DFT results

At the HSE06 level, orthorhombic LaN2OTa (Pmc21) shows a calculated smallest direct gap of 2.518 eV. Experimentally, LaN2OTa (alloy, Imma) has a band gap of 2.0 eV (optical measurement).
According to HISS+SOC, alpha-thorium chloride(001) surface (12.8 Å slab) has a calculated smallest direct gap of 6.220 eV.
According to PBEsol, wolframite-type scandium orthoniobate(110) surface (P2/c) (7.3 Å slab) has a calculated smallest direct gap of 3.067 eV. In the lab, bulk ScNbO4 (monoclinic wolframite-type, P2/c) shows a band gap of 4.8 eV (powder, UV-vis diffuse reflectance).
At the HSE06 level, orthorhombic Cu2GeSe3 (copper germanium selenide) (Cmc21) shows a calculated smallest direct gap of 0.904 eV. Experiment gives Cu2GeSe3 (Imm2) a band gap of 0.78 eV (direct).
At the r²SCAN+D3(BJ)-ATM level, tetragonal AcBLi2S4(100) surface (I-42m) (12.6 Å slab) shows a calculated smallest direct gap of 2.349 eV.
According to PBEsol+D3(BJ), a (110) slab of cubic strontium calcium silicide (SrCaSi) (F-43m) (12.9 Å slab) has a calculated smallest direct gap of 0.371 eV.
At the HSE06 level, the (101) surface of Sr3Ga2O6 (I4/mmm) (11.3 Å film) shows a calculated smallest direct gap of 3.553 eV.
According to HSE06, the (110) surface of Ga2AsSb (I-42d) (6.3 Å film) has a calculated smallest direct gap of 0.992 eV. In the lab, bulk GaAs0.5Sb0.5 (alloy, F-43m) shows a band gap of 0.81 eV.
According to HSEsol, a sheet of Zr2S3Se (Pmn21) (1 layer) has a calculated smallest direct gap of 1.609 eV.
At the HSE06 level, orthorhombic silver indium hafnium sulfide (AgInHfS3) (Cmcm) shows a calculated smallest direct gap of 1.365 eV.
At the WC level, tetragonal Br2Li4O(100) surface (I4/mmm) (5.8 Å slab) shows a calculated smallest direct gap of 3.737 eV.
At the rVV10 level, a two-dimensional (2D) nanosheet of monoclinic TiBr2 (titanium(II) bromide) (C2/m) (4L) shows a calculated smallest direct gap of 0.234 eV.
According to HISS+SOC, orthorhombic CdS3Te2Zn4 (Imm2) has a calculated smallest direct gap of 1.897 eV.
At the HISS level, a (110) slab of tetragonal sodium tantalum nitride (NaTaN2) (I-42d) (15.0 Å slab) shows a calculated smallest direct gap of 2.579 eV.
According to r²SCAN+D3(BJ), a two-dimensional (2D) nanosheet of 1T-titanium disulphide (2L) has a calculated smallest direct gap of 0.636 eV.
At the HSE06+D3(BJ) level, a two-dimensional (2D) nanosheet of monoclinic HfPtSe3Te (C2/m) (1-layer) (remark: doubtful) shows a calculated smallest direct gap of 0.874 eV.
According to HSE06, the (100) surface of HfGeO4 (P-421m) (9.2 Å film) has a calculated smallest direct gap of 4.869 eV.
According to HSE06, a (010) slab of monoclinic indium aluminum phosphide (InAl2P3) (Cc) (17.8 Å slab) has a calculated smallest direct gap of 2.344 eV.
According to HSE06, a (100) slab of tetragonal SnS (stannous sulfide) (P4/nmm) (10.4 Å slab) has a calculated smallest direct gap of 1.081 eV. Experiment gives bulk SnS (Pnma) a smallest direct gap of 1.23 eV (20 K, photoreflectance).
According to HSE06, the (100) surface of SrCo2N2 (I4/mcm) (6.0 Å film) has a calculated smallest direct gap of 0.703 eV.
At the HSE06 level, tetragonal AsCs2F5(100) surface (I4mm) (9.9 Å slab) shows a calculated smallest direct gap of 5.878 eV.
According to r²SCAN+rVV10, a (010) slab of monoclinic calcium lanthanum copper telluride (CaLaCuTe3) (P21/m) (8.6 Å slab) has a calculated smallest direct gap of 1.538 eV.
At the HSE06 level, a (100) slab of tetragonal RbCaCl3 (rubidium calcium trichloride) (P4/mbm) (3.7 Å slab) shows a calculated smallest direct gap of 5.567 eV.
According to HSE06, monoclinic ClO2SbSr(010) surface (P21/m) (12.5 Å slab) has a calculated smallest direct gap of 4.391 eV.
According to r2SCAN, the (100) surface of Ca2SnS4 (Pbam) (10.6 Å film) has a calculated smallest direct gap of 1.247 eV.
At the r2SCAN level, a (100) slab of orthorhombic beryllium cadmium telluride (BeCd4Te5) (Imm2) (8.9 Å slab) shows a calculated smallest direct gap of 2.072 eV.
At the r2SCAN level, tetragonal CdSSe2Zn2(100) surface (I-4m2) (6.0 Å slab) shows a calculated smallest direct gap of 2.051 eV.
At the HSE06 level, a (100) slab of orthorhombic lead cadmium sulfide (Pb3CdS4) (Imm2) (10.1 Å slab) shows a calculated smallest direct gap of 1.567 eV.
At the r2SCAN level, a (100) slab of tetragonal indium gallium aluminum antimonide (In2GaAl2Sb5) (I-4m2) (6.7 Å slab) shows a calculated smallest direct gap of 0.551 eV.
At the HSE06 level, monoclinic cesium rubidium indium oxide (CsRbIn2O2) (Cm) shows a calculated smallest direct gap of 1.934 eV.
According to PBEsol, monoclinic As5BGa2In2 (Cm) (remark: doubtful: the gap is so narrow that the bands may be crossed or inverted) has a calculated smallest direct gap of 0.098 eV.
According to HISS, a (11-20) slab of trigonal Li2PbF6 (lithium hexafluoroplumbate(IV)) (P-31m) (5.0 Å slab) has a calculated smallest direct gap of 5.681 eV.